DFT results

Ti$_{2}$V$_{4}$O$_{9}$ (P$\bar{3}$c1, trigonal) by Boltzmann equation in r2SCAN+U (remark: without scattering by spins) => κ$_{L}$,max/κ$_{L}$,min at 300 K from the r²SCAN+U phonon BTE 1.10, minimum over directions of the lattice thermal conductivity κ$_{l}$ at 300 K from Boltzmann transport using r2SCAN with a Hubbard U correction 14.10 W/(m·K), directionally averaged κ$_{L}$ at 300 K (BTE, r2SCAN+U) 15.04 W/(m·K), average lattice thermal conductivity at 300 K for a grain size of 50 nm (r2SCAN+U) 6.9 W/(m·K)
MgZn$_{4}$O$_{5}$ (P3m1, trigonal) by DFT-HSE06 => average volume per atom 11.9 Å3/atom
YBe$_{2}$B$_{4}$O$_{8}$(BO$_{3}$) (Pna2$_{1}$, orthorhombic) by DFT-r2SCAN => average volume per atom 9.7 Å3/atom [lab value: volume = 9.71 Å³/atom (293 K, diffraction)]
YUB8 (Cmmm) by DFT-r2SCAN => bulk modulus B$_{0}$ 187 GPa
KZnSb (P$\bar{6}$m2, hexagonal) by DFT-HSE06 => HSE06 minimum same-k energy spacing from the lowest conduction band to the next near the conduction band minimum (up to 5 eV) 1.04 eV
Sr3Ge2P4 (P21/c) by r2SCAN's bands fitted to HSE06's (with spin-orbit coupling) => band-gap energy of the bands employed, from HSE06 with spin-orbit coupling (SOC) 1.50 eV
Ca$_{4}$Cu (Cmcm, orthorhombic) by DFT-PBEsol => calculated density 2.22 g/cm3, energy relative to competing phases 10 meV/atom, DOS(E$_{F}$) 0.75 per eV per atom
Li$_{2}$In$_{2}$SiS$_{6}$(11$\bar{1}$) (Cc, monoclinic) by r2SCAN+rVV10 (remark: may be polar) => γ$_{surf}$ 0.56 J/m^2
Fe$_{2}$P$_{2}$O$_{7}$ (P2$_{1}$/c, monoclinic) by Boltzmann equation in r2SCAN+U (remark: without scattering by spins) => κ$_{L}$,max/κ$_{L}$,min at 300 K from the r²SCAN+U phonon BTE 1.33, minimum over directions of the lattice thermal conductivity κ$_{l}$ at 300 K from Boltzmann transport using r2SCAN with a Hubbard U correction 2.62 W/(m·K), average lattice thermal conductivity at 300 K (r2SCAN+U) 2.94 W/(m·K)
RuSn(210) (P2$_{1}$3, cubic) by DFT-r2SCAN => γ$_{surf}$ 1.44 J/m^2
RbNa$_{2}$CrO$_{4}$ (I$\bar{4}$2m, tetragonal) by HSE06, on the structure from r2SCAN+U, of the electrons alone, at long wavelengths => birefringence 0.008, index of refraction 1.660
Zr$_{6}$CoBi$_{2}$ (P$\bar{6}$2m, hexagonal) by DFT-r2SCAN => bulk modulus B$_{0}$ 113 GPa
LaCr2Si2C (P4/mmm) by DFT-r2SCAN => net spin moment 0.00 μB per atom
MgCdSe2 (Pna21), temperature: 900, bands: hse06, carriers: electrons, doping: 19 by strained cells' stresses (r2SCAN) => P-wave modulus (AMSET input) 72 GPa
RhAs$_{2}$ (P2$_{1}$/c, monoclinic) by DFT-r2SCAN => α$_{V}$/3 at 300 K (r2SCAN, full QHA) 7.3 ×10⁻⁶ K⁻¹, proportion of the positive part of the thermal expansion coefficient α at 300 K cancelled by phonons with Grüneisen parameter γ < 0, from the r2SCAN functional 0.00 %
CaLaZn10 (P6/mmm), (11-20) surface by DFT-r2SCAN => workfunction 3.90 eV